{"formula": "Sr2HfTiO6", "sg": "I4/m, no. 87", "xc": "PBEsol", "remark": "doubtful", "effective mass of electrons [mₑ]": 0.76}
{"formula": "Zn2SSe", "sg": "R3m, no. 160", "xc": "r2SCAN", "theoretical direct gap Eg,dir [eV]": 1.889}
{"formula": "HfTiTe4", "sg": "P-3m1, no. 164", "case": "uniaxial [11-20] strain of -0.5%", "xc": "PBE+D3(BJ)", "lattice parameter a [Å]": 3.791, "unit-cell edge length c [Å]": 12.94, "crystal density [g/cm3]": 7.620, "average nearest-neighbor distance [Å]": 2.809, "shortest Ti–neighbor distance in the first coordination shell [Å]": 2.762, "longest Ti–neighbour distance in the first coordination sphere [Å]": 2.766}
{"formula": "fluorite-type CoSi2", "sg": "Fm-3m", "case": "+1% biaxial strain in the (001) plane", "xc": "PBEsol", "remark": "without LO-TO splitting", "maximum zone-center phonon frequency (no LO-TO splitting) [cm-1]": 351}
{"formula": "Ni2GeSi", "sg": "P21/m, no. 11", "case": "[010] axis strained by +2%, remaining dimensions unchanged", "xc": "PBE", "theoretical electronic band gap [eV]": 0.00}
{"formula": "Ni4GeSi3", "sg": "Pm, no. 6", "xc": "PET-OMat-S (machine-learned potential)", "Hill-averaged shear modulus GH [GPa]": 58.65, "E_VRH [GPa]": 156.3}
{"formula": "platinum monogermanide", "sg": "P213, no. 198", "xc": "LDA", "electronic density of states near the Fermi level (within about 0.2 eV) [states/eV per atom]": 0.307}
{"formula": "VFe6Co5", "sg": "Cmmm", "case": "+6.75% shear strain between [100] and [010]", "xc": "optB88-vdW", "remark": "doubtful", "electronic density of states near the Fermi level (within about 0.4 eV) [states/eV per atom]": 0.910, "spin polarisation of the electronic states near the Fermi level [%]": -49.37, "max. atomic spin moment ms [Bohr magnetons]": 2.709}
{"formula": "tantalum pentoxide", "sg": "Pbam, no. 55", "xc": "LDA", "theoretical direct gap Eg,dir [eV]": 3.074, "measured": "Ta2O5 (Amm2): band gap 4.0 eV (powder, diffuse reflectance)"}
{"formula": "FePdNiPt", "sg": "P4/mmm, no. 123", "xc": "PBEsol", "magnetic moment [Bohr magnetons per atom]": 1.13}
{"formula": "strontium hafnate", "sg": "P4/mbm, no. 127", "case": "[110] axis strained by +1.5%, remaining dimensions unchanged", "xc": "r2SCAN", "average nearest-neighbor distance [Å]": 2.190, "shortest Sr–neighbor distance in the first coordination shell [Å]": 2.654, "longest Sr–neighbour distance in the first coordination sphere [Å]": 2.891}
{"formula": "Al4Se3Te3", "sg": "P2/m", "case": "+1.5% biaxial strain in the (001) plane", "xc": "PBE+D3(BJ)+SOC", "electronic density of states near the Fermi level (within about 0.2 eV) [states/eV per atom]": 0.178}
{"formula": "NaLiTa2Se6", "sg": "R32, no. 155", "xc": "BLYP", "mean atomic volume [Å³ per atom]": 24.8}
{"formula": "α′-Ag3In", "sg": "Pm-3m", "xc": "rVV10", "remark": "without LO-TO splitting", "maximum zone-center phonon frequency (no LO-TO splitting) [cm-1]": 141}
{"formula": "WNb", "sg": "Cmmm, no. 65", "case": "with the lattice vectors of TaNb", "xc": "PET-OMat-S (machine-learned potential)", "compression modulus [GPa]": 180}
{"formula": "SnGe3", "sg": "R3m, no. 160", "case": "uniaxial [11-20] strain of -1%", "xc": "r2SCAN", "electronic density of states near the Fermi level (within about 0.2 eV) [states/eV per atom]": 0.034, "E(ε) − E(0) [meV/atom]": 0.945, "applied uniaxial stress (σ > 0 for tension) [GPa]": -1.038}